{"formula": "Mg3Hf4Zr2", "sg": "P-1", "xc": "DFT-LDA", "remark": "doubtful: it includes the strain energy of another functional's geometry", "E_f [eV atom⁻¹]": 0.1}
{"formula": "SnGe4C7", "sg": "P3m1", "xc": "HISS", "D(E) averaged from about 0.4 eV below to about 0.4 eV above EF [states/eV per atom]": 0.126}
{"formula": "ordered Mg0.5Zn0.5O", "sg": "P4/mmm", "case": "at 5 GPa", "xc": "HSE06 hybrid DFT", "calculated min. direct gap [eV]": 4.802, "measured": "Mg0.5Zn0.5O (alloy, P63mc): band gap 4.5 eV (film)"}
{"formula": "Rb2PbCd2Se4", "sg": "C2/m", "case": "uniaxial [010] strain of +2%", "xc": "DFT (PBEsol)", "lowest optical-branch frequency at the BZ center (negative for an imaginary mode) [cm-1]": 35.51, "average ε∞": 6.528, "long-wavelength refractive index n∞ averaged over polarisation directions": 2.555}
{"formula": "Ta5Pt", "sg": "C2/m", "xc": "HSE06 hybrid DFT", "remark": "doubtful: the k-mesh, or the interpolation on it, may be too coarse", "D(E) averaged from about 0.2 eV below to about 0.2 eV above EF [states/eV per atom]": 0.494}
{"formula": "Mg3Cu2In", "sg": "P4/mmm", "case": "on the lattice of Mg3Au2In", "xc": "r2SCAN meta-GGA", "remark": "without LO-TO splitting", "maximum zone-center phonon frequency (no LO-TO splitting) [cm-1]": 267}
{"formula": "Ti5Sn", "sg": "Cmmm", "xc": "r2SCAN meta-GGA", "electrical resistivity at 300 K [micro-ohm cm]": 83}
{"formula": "NaMoTl2F6", "sg": "Fm-3m", "case": "+1% (111) biaxial strain", "xc": "r2SCAN meta-GGA", "remark": "without LO-TO splitting", "maximum zone-center phonon frequency (no LO-TO splitting) [cm-1]": 527}
{"formula": "ordered Hg0.25Mg0.25Zn0.5Se0.25Te0.75", "sg": "Pm", "xc": "MACE-MPA-0 (machine-learned potential)", "K0 [GPa]": 40}
{"formula": "AgCu7", "sg": "P4/mmm", "xc": "r2SCAN meta-GGA", "remark": "without LO-TO splitting", "maximum zone-center phonon frequency (no LO-TO splitting) [cm-1]": 250}
{"formula": "TaB", "sg": "Cmcm", "xc": "r²SCAN-L", "calculated band gap Eg [eV]": 0.0, "measured": "band gap 0 eV (a metal, no gap)"}
{"formula": "LaHfNbO6", "sg": "P-31c", "xc": "HSE06+BSE", "remark": "doubtful", "Eb^exc of the direct-exciton ground state [eV]": 1.115, "energy of the lowest optically active exciton [eV]": 4.437, "n(589 nm) with excitonic effects": 2.110}
{"formula": "YAl2B2N5", "sg": "Imm2", "xc": "DFT (PBEsol)", "atomic volume [Å3/atom]": 9}
{"formula": "ordered PbS0.2Se0.6Te0.2", "sg": "R3m", "xc": "HSE06 hybrid DFT", "calculated band gap Eg [eV]": 0.7}
{"formula": "La2Rh3Ge", "sg": "R-3m", "xc": "vdW-DF2", "D(E) averaged from about 0.2 eV below to about 0.2 eV above EF [states/eV per atom]": 0.577}
{"formula": "MgCdZnO3", "sg": "Imm2", "xc": "PET-MAD-S 1.6 (machine-learned potential)", "remark": "without LO-TO splitting", "maximum zone-center phonon frequency (no LO-TO splitting) [cm-1]": 565}